Task: estimate the r²SCAN result for CdAuF5 in P-1.
Answer: bulk modulus 29 GPa

Q: What does HSEsol give for MoRuCo in P21/m?
A: The calculated band gap is 0.0 eV.

Task: estimate the PBEsol result for the lithium oxide LiO in P63/mmc, #194 (hexagonal wurtzite as starting point).
Answer: calculated band gap 0.0 eV

Q: What does AM05 give for ordered In1.5Al0.5NAs in Cm, #8 (remark: doubtful: it includes the strain energy of another functional's geometry)?
A: The energy of formation is -0.1 eV per atom.

Q: What does vdW-DF-cx give for Ca2HfTi3Ir4 in C222 (on the lattice of Ca2HfZr3Ir4)?
A: The density of states within about 0.2 eV of the Fermi level is 0.884 states/eV per atom.

Task: estimate the r²SCAN result for the molybdenum tin sulfide MoSnS4 in Pmmn, #59.
Answer: calculated band gap 0.0 eV

Q: What does HSE06 give for Cd4OTe3 in P3m1, #156?
A: The calculated band gap is 0.4 eV.

Q: What does AM05 give for the niobium vanadium boride NbVB2 in P-1, #2 (remark: doubtful: it includes the strain energy of another functional's geometry)?
A: The energy of formation is -0.9 eV per atom.

Q: What does PBEsol give for HgGa4As4Se in R3m, #160?
A: The volume is 24 Å³ per atom.

Q: What does PBEsol give for the titanium silicide Ti3Si in Fm-3m, #225?
A: The density is 4.750 g/cm³, the mean distance to the nearest neighbour is 2.691 Å, the lattice constant a is 6.215 Å and the mean distance from the Ti site to its 8 nearest neighbours is 2.691 Å.

Task: estimate the PET-OMAD-S (machine-learned potential) result for the vanadium selenide V5Se4 in I4/m, #87 (+4.5% axial strain in the [100] direction).
Answer: energy relative to the unstrained cell 12.51 meV/atom and uniaxial stress, positive in tension 5.788 GPa

Q: What does r²SCAN give for Cs2CuAuCl6 in I4/mmm?
A: The mean electron mass is 0.31 electron masses.

Q: What does r²SCAN give for the lanthanum copper selenide LaCuSe in P4/nmm, #129 (lattice fixed to that of LaAuSe)?
A: The mean distance to the nearest neighbour is 3.053 Å and the mean distance from the Cu site to its 10 nearest neighbours is 3.412 Å.

Task: estimate the optB88-vdW result for TiNi4Au intermetallic in F-43m, #216 (at p = 2.5 GPa).
Answer: volume 12 Å³ per atom

Q: What does BEEF-vdW give for Mo3Se2S2 in C2/m, #12?
A: The density of states within about 0.2 eV of the Fermi level is 0.740 states/eV per atom.

Q: What does PBEsol give for the gadolinium yttrium oxide GdYO4 in Cm, #8 (lattice fixed to that of LuYO4) (remark: doubtful)?
A: The hole mass (harmonic mean over directions) is 2.291 m_e.

Task: estimate the PBEsol result for YRu2NiGa4 intermetallic in R-3m, #166.
Answer: energy of formation -0.4 eV per atom

Q: What does PET-OMat-S (machine-learned potential) give for SbP3N4 in Cm, #8?
A: The energy of formation is 0.1 eV per atom.

Task: estimate the PBEsol result for MoNi3 in P63/mmc.
Answer: bulk modulus 255 GPa

Q: What does PET-OMat-S (machine-learned potential) give for the tantalum molybdenum carbide Ta2Mo4C3 in C2/m, #12 (C2/m ordering, 50% unlike pairs)?
A: The energy of formation is -0.3 eV per atom.

Task: estimate the PBEsol result for TiMnIrRu intermetallic in P42/mmc, #131.
Answer: calculated band gap 0.0 eV

Q: What does PBEsol give for TiCo4Ge3 in I4/mmm (-2.4% biaxial strain in the (001) plane)?
A: The net moment is 0.2 μB per atom.

Task: estimate the EV93 result for MgAg4P2 in P42/mnm (remark: doubtful).
Answer: density of states within about 0.4 eV of the Fermi level 0.118 states/eV per atom

Q: What does WC give for the bismuth telluride BiTe in Fm-3m, #225 (remark: doubtful)?
A: The density of states within about 0.2 eV of the Fermi level is 0.803 states/eV per atom.

Q: What does r²SCAN give for alpha-AgSbS2 in C2/c?
A: The shortest distance from S to its first shell of neighbours is 2.389 Å and the longest distance from S to its first shell of neighbours is 2.633 Å.

Q: What does MACE-MPA-0 (machine-learned potential) give for ZrGeO4 in P21/c?
A: The shear modulus (Hill average) is 94.74 GPa, the Young's modulus (Hill average) is 242.6 GPa, the Poisson's ratio (Hill average) is 0.280, the longitudinal speed of sound in a polycrystal is 7.503 km/s, the transverse speed of sound in a polycrystal is 4.145 km/s and the elastic Debye temperature is 610.3 K.

Task: estimate the HSE06 result for K2Ge2Se5 in P21/c, #14.
Answer: volume 34 Å³ per atom
Experimentally, K2Ge2Se5 (P21/c) has a volume of 31.09 Å³/atom (100 K, diffraction).

Q: What does mBEEF give for Ta6WPd in I4/mmm?
A: The calculated band gap is 0.0 eV.

Q: What does PBEsol give for Ba3Sr3Pb2SiGe3 in C2?
A: The lowest optical phonon at the zone centre (negative if imaginary) is 45.82 cm⁻¹.

Q: What does PET-MAD-S 1.6 (machine-learned potential) give for Sc2Ag2Cu2InSn in P-4m2, #115?
A: The energy of formation is -0.3 eV per atom.

Task: estimate the r²SCAN result for MoRu12 intermetallic in Im-3, #204 (biaxial ε∥ = +0.75%, (001) plane).
Answer: density 11.66 g/cm³, mean distance to the nearest neighbour 2.590 Å, shortest distance from Mo to its first shell of neighbours 2.647 Å, longest distance from Mo to its first shell of neighbours 2.675 Å and strain normal to the (001) plane -0.602 %

Q: What does r²SCAN give for the magnesium silver gold sulfide Mg2AgAuS4 in Cmmm, #65 (remark: doubtful: the gap is so narrow that the bands may be inverted)?
A: The mean electron mass is 0.40 electron masses.